Simulation summary

## PdAl4Si (I4_1/amd)
r²SCAN results
N(E) within ~0.4 eV of EF: 0.250 states/eV per atom

## SrHfO3 (R-3c), using the SrTiO3 cell parameters
r²SCAN results
calculated direct band gap: 5.083 eV
experimental value: SrHfO3 (Pnma): band gap = 6.1 eV (film, spectroscopic ellipsometry)